{"formula": "AuCu3-type ScIn3", "sg": "Pm-3m", "xc": "DFT (PBEsol)", "density of states within about 0.4 eV of the Fermi level [states/eV per atom]": 0.461, "shear modulus (Hill average) [GPa]": 28.15, "Young's modulus (Hill average) [GPa]": 73.93, "elastic constant C11 [GPa]": 105.6, "elastic constant C12 [GPa]": 46.11, "elastic constant C44 [GPa]": 27.14}
{"formula": "rock-salt TaC", "sg": "Fm-3m", "xc": "DFT-LDA", "remark": "doubtful", "density of states within about 0.4 eV of the Fermi level [states/eV per atom]": 0.314}
{"formula": "B2 NiAl", "sg": "No. 221", "xc": "LAK", "density of states within about 0.4 eV of the Fermi level [states/eV per atom]": 0.447}
{"formula": "bcc Sr", "xc": "PBE+D3", "density of states within about 0.4 eV of the Fermi level [states/eV per atom]": 1.248}
{"formula": "CoRuAl2", "sg": "No. 123", "case": "1/1 superlattice", "xc": "PBE+SOC", "remark": "doubtful", "density of states within about 0.4 eV of the Fermi level [states/eV per atom]": 0.567}
{"formula": "KBa", "sg": "No. 221", "xc": "DFT-LDA", "density of states within about 0.4 eV of the Fermi level [states/eV per atom]": 1.460, "energy of mixing from K and Ba in the Im-3m structure [meV/atom]": 166.4}
{"formula": "Y3TlZn2", "sg": "P-3m1", "xc": "optB88-vdW", "density of states within about 0.4 eV of the Fermi level [states/eV per atom]": 0.810, "energy of mixing from YTl and YZn in the Pm-3m structure [meV/atom]": 0.085}
{"formula": "Ag", "sg": "Fm-3m", "xc": "vdW-DF-cx", "density of states within about 0.4 eV of the Fermi level [states/eV per atom]": 0.284}
{"formula": "Sc3TiN4", "sg": "Pm-3m", "xc": "DFT (PBEsol)", "remark": "doubtful", "density of states within about 0.4 eV of the Fermi level [states/eV per atom]": 0.163}
{"formula": "LaSnPb2", "sg": "No. 123", "xc": "WC+SOC", "density of states within about 0.4 eV of the Fermi level [states/eV per atom]": 0.567}
{"formula": "AlIn3", "sg": "No. 221", "xc": "r2SCAN meta-GGA", "density of states within about 0.4 eV of the Fermi level [states/eV per atom]": 0.437}
{"formula": "Y3ScB8", "sg": "No. 191", "xc": "DFT (PBEsol)", "density of states within about 0.4 eV of the Fermi level [states/eV per atom]": 0.337, "shear modulus (Hill average) [GPa]": 165.7, "Young's modulus (Hill average) [GPa]": 379.2, "elastic constant C11 [GPa]": 403.4, "elastic constant C12 [GPa]": 47.35, "elastic constant C13 [GPa]": 86.87}
{"formula": "ScAu", "sg": "No. 221", "xc": "rSCAN", "density of states within about 0.4 eV of the Fermi level [states/eV per atom]": 0.728}
{"formula": "B2 OsAl", "xc": "DFT-LDA", "density of states within about 0.4 eV of the Fermi level [states/eV per atom]": 0.650}
{"formula": "Ti3NbH8", "sg": "Pm-3m", "xc": "DFT-LDA", "density of states within about 0.4 eV of the Fermi level [states/eV per atom]": 0.445}
{"formula": "WSTe", "sg": "No. 216", "case": "fixed ReSTe cell", "xc": "DFT (PBEsol)", "density of states within about 0.4 eV of the Fermi level [states/eV per atom]": 0.610}
{"formula": "CuAg3Br4", "sg": "Pm-3m", "xc": "LDA+SOC", "density of states within about 0.4 eV of the Fermi level [states/eV per atom]": 0.200}
{"formula": "HfZr3C4", "sg": "Pm-3m", "xc": "DFT-LDA", "density of states within about 0.4 eV of the Fermi level [states/eV per atom]": 0.156}
{"formula": "Al3In", "sg": "Pm-3m", "xc": "DFT (PBEsol)", "density of states within about 0.4 eV of the Fermi level [states/eV per atom]": 0.444, "highest zone-centre vibration of the computed cell [cm⁻¹]": 249.7, "energy of mixing from Al and In in the Fm-3m structure [meV/atom]": 135.1}
{"formula": "TaNbC2", "sg": "No. 129", "case": "2/2 superlattice", "xc": "r2SCAN meta-GGA", "density of states within about 0.4 eV of the Fermi level [states/eV per atom]": 0.333}
{"formula": "Al2Mo", "sg": "No. 140", "case": "fixed Al2Cu cell", "xc": "DFT-LDA", "density of states within about 0.4 eV of the Fermi level [states/eV per atom]": 0.630}
{"formula": "SrHg", "sg": "Pm-3m", "xc": "DFT (PBEsol)", "density of states within about 0.4 eV of the Fermi level [states/eV per atom]": 0.657, "shear modulus (Hill average) [GPa]": 17.10, "Young's modulus (Hill average) [GPa]": 43.85, "elastic constant C11 [GPa]": 50.93, "elastic constant C12 [GPa]": 24.96, "elastic constant C44 [GPa]": 20.55}
{"formula": "Ta", "sg": "Im-3m", "xc": "DFT (PBEsol)", "density of states within about 0.4 eV of the Fermi level [states/eV per atom]": 1.333, "shear modulus (Hill average) [GPa]": 72.72, "Young's modulus (Hill average) [GPa]": 195.6, "elastic constant C11 [GPa]": 293.9, "elastic constant C12 [GPa]": 168.9, "elastic constant C44 [GPa]": 80.45, "experiment": "shear modulus 69 GPa (bcc (A2)), Young's modulus 186.33 GPa (bcc), C11 267 GPa (bcc, single crystal, 298 K), C12 157.4 GPa (single crystal, 300 K, adiabatic), C44 82.49 GPa (single crystal, 300 K)"}
{"formula": "rock-salt TiC", "xc": "MS2", "density of states within about 0.4 eV of the Fermi level [states/eV per atom]": 0.136}
{"formula": "TiSb2", "sg": "No. 140", "xc": "DFT-LDA", "density of states within about 0.4 eV of the Fermi level [states/eV per atom]": 0.410}
{"formula": "W", "sg": "No. 229", "xc": "rSCAN", "density of states within about 0.4 eV of the Fermi level [states/eV per atom]": 0.432}
{"formula": "fcc Li", "xc": "DFT (PBE)", "density of states within about 0.4 eV of the Fermi level [states/eV per atom]": 0.509}
{"formula": "AlB2-type ScB2", "sg": "No. 191", "xc": "DFT (PBEsol)", "density of states within about 0.4 eV of the Fermi level [states/eV per atom]": 0.296, "shear modulus (Hill average) [GPa]": 202.1, "Young's modulus (Hill average) [GPa]": 453.9, "elastic constant C11 [GPa]": 510.4, "elastic constant C12 [GPa]": 52.22, "elastic constant C13 [GPa]": 77.33, "experiment": "Young's modulus 480 GPa (experiment quoted from Levchenko et al.)"}
{"formula": "Si4GeC3", "sg": "No. 215", "xc": "DFT (PBEsol)", "remark": "doubtful", "density of states within about 0.4 eV of the Fermi level [states/eV per atom]": 0.120}
{"formula": "HfNb3B8", "sg": "P6/mmm", "xc": "DFT (PBEsol)", "density of states within about 0.4 eV of the Fermi level [states/eV per atom]": 0.288, "shear modulus (Hill average) [GPa]": 228.2, "Young's modulus (Hill average) [GPa]": 543.5, "elastic constant C11 [GPa]": 620.4, "elastic constant C12 [GPa]": 108.3, "elastic constant C13 [GPa]": 181.9}
{"formula": "L10 PdPt", "xc": "DFT (PBE)", "density of states within about 0.4 eV of the Fermi level [states/eV per atom]": 1.583, "energy of mixing from Pd and Pt in the Fm-3m structure [meV/atom]": -25.04}
{"formula": "Ca3CdHg2", "sg": "No. 164", "xc": "DFT (PBEsol)", "density of states within about 0.4 eV of the Fermi level [states/eV per atom]": 0.614, "energy of mixing from CaHg and CaCd in the Pm-3m structure [meV/atom]": -0.509, "shear modulus (Hill average) [GPa]": 23.18, "Young's modulus (Hill average) [GPa]": 58.34, "highest zone-centre vibration of the computed cell [cm⁻¹]": 173.4, "Poisson's ratio (Hill average)": 0.259}